Computed values

We ran DFT (PBEsol) on NbRhAu (space group #107) and found that its mean atomic volume is 16 Å³ per atom.
When AgHg$_{3}$SbO$_{6}$ (space group #167) is calculated with DFT (PBEsol), the mean atomic volume is 15 Å³ per atom. As measured, it has a volume of 15.32 Å³/atom (293 K, diffraction).